Calculated properties

Task: estimate the DFT (PBEsol) result for Hg₂SSe (P-4m2).
Answer: volume 27.2 Å³ per atom

Q: What does PET-OMAD-S (machine-learned potential) give for D8m pentatungsten trisilicide (+1% uniaxial strain along [001])?
A: The volume is 14.3 Å³ per atom.

Q: What does revTPSS give for NiAs-type aluminum arsenide (P6₃/mmc)?
A: The volume is 18.0 Å³ per atom.
In experiments on AlAs (F-43m), the volume is 22.67 Å³/atom (diffraction).

Q: What does DFT (PBE) give for VTaO₅ (P2₁/m) (-1.2% biaxial strain in the (001) plane)?
A: The volume is 13.0 Å³ per atom.
Experiment gives unstrained VTaO5 (Pnma) a volume of 16.19 Å³/atom (diffraction).

Q: What does EAM (force field) give for MoTi (Cmmm) (remark: doubtful: it relaxed to a cell whose proportions differ from the given one's by over 8%)?
A: The volume is 16.5 Å³ per atom.

Task: estimate the PBE+D3(BJ) result for ReVS₄ (P-6m2).
Answer: volume 16.2 Å³ per atom

Task: estimate the DFT (PBEsol) result for galena (PbS) (Fm-3m).
Answer: volume 25.7 Å³ per atom
In experiments on it, the volume is 26.06 Å³/atom (250 K, diffraction).

Q: What does DFT (r2SCAN) give for Pb₇S₆Se (C2/m) (+1% uniaxial strain along [001])?
A: The volume is 27.1 Å³ per atom.

Task: estimate the DFT (PBEsol) result for GeSi₂N₄ (Pm) (-0.5% biaxial strain in the (100) plane).
Answer: volume 11.1 Å³ per atom

Q: What does SevenNet-0 (machine-learned potential) give for TiNbC2 (P4/mmm)?
A: The volume is 10.9 Å³ per atom.

Task: estimate the r²SCAN+D3(BJ) result for Mo₂S₃Te (P3m1) (-3% biaxial strain in the (0001) plane).
Answer: volume 18.6 Å³ per atom

Task: estimate the DFT (PBEsol) result for AlInO₃ (R32) (-1.5% biaxial strain in the (0001) plane).
Answer: volume 10.4 Å³ per atom

Q: What does DFT (PBE) give for Cr₃Ta₂CN₄ (P3m1)?
A: The volume is 9.4 Å³ per atom.

Task: estimate the DFT (PBEsol) result for ThPd (Pnma) (+0.5% biaxial strain in the (001) plane).
Answer: volume 23.6 Å³ per atom
Experimentally, unstrained ThPd (Pnma) has a volume of 24.25 Å³/atom (diffraction).

Q: What does MS2 give for Li2MgIn (Fm-3m)?
A: The volume is 18.4 Å³ per atom.

Q: What does DFT (PBE) give for NiCr₂P (I-4)?
A: The volume is 11.3 Å³ per atom.

Task: estimate the DFT-LDA result for SnCu (P6/mmm) (+1.2% biaxial strain in the (0001) plane).
Answer: volume 18.3 Å³ per atom
Measurements on unstrained SnCu (P63/mmc) find a volume of 19.33 Å³/atom (diffraction).

Q: What does DFT-LDA give for SiFe₂Al (Fm-3m)?
A: The volume is 10.5 Å³ per atom.

Q: What does GFN1-xTB (tight binding) give for Al₃PAs₂ (I-4m2)?
A: The volume is 21.5 Å³ per atom.

Q: What does PBE+U give for CoW₂YO₈ (P2)?
A: The volume is 12.5 Å³ per atom.

Task: estimate the DFT-LDA result for TaWS2Se2 (P3m1).
Answer: volume 19.0 Å³ per atom

Q: What does DFT (PBE) give for Ga₂In₂MnLu (Cmcm)?
A: The volume is 21.0 Å³ per atom.

Task: estimate the PBE+D3(BJ) result for CdTe₅ (Pmna) (-0.5% uniaxial strain along [010]).
Answer: volume 30.8 Å³ per atom

Q: What does SevenNet-0 (machine-learned potential) give for PbHgSTe (P4/mmm) (at 1.5 GPa)?
A: The volume is 28.3 Å³ per atom.

Q: What does DFT (r2SCAN) give for cinnabar mercury telluride?
A: The volume is 32.7 Å³ per atom.
When HgTe (F-43m) is measured, the volume is 33.85 Å³/atom (diffraction).

Q: What does PBE+D3(BJ) give for ZrSSe (P-3m1)?
A: The volume is 22.5 Å³ per atom.

Q: What does DFT (PBE) give for CaLaAlO4 (I4mm) (+3% biaxial strain in the (110) plane)?
A: The volume is 12.8 Å³ per atom.

Task: estimate the DFT (PBE) result for Nb2O5 (Pmmn).
Answer: volume 14.3 Å³ per atom
Experimentally, Nb2O5 (C2/c) has a volume of 11.91 Å³/atom (diffraction).

Task: estimate the DFT (PBEsol) result for Pb2SSe (P-4m2).
Answer: volume 36.9 Å³ per atom

Q: What does SevenNet-l3i5 (machine-learned potential) give for manganese dioxide (P4₂nm)?
A: The volume is 9.7 Å³ per atom.
As measured, MnO2 (P42/mnm) has a volume of 9.21 Å³/atom (diffraction).

Q: What does DFT (r2SCAN) give for Mo₃Ti₂HfN₆ (P3m1) (-1.6% biaxial strain in the (0001) plane)?
A: The volume is 10.0 Å³ per atom.

Q: What does DFT (PBE) give for gallium arsenide?
A: The volume is 23.9 Å³ per atom.
Experiment gives it a volume of 22.59 Å³/atom (diffraction).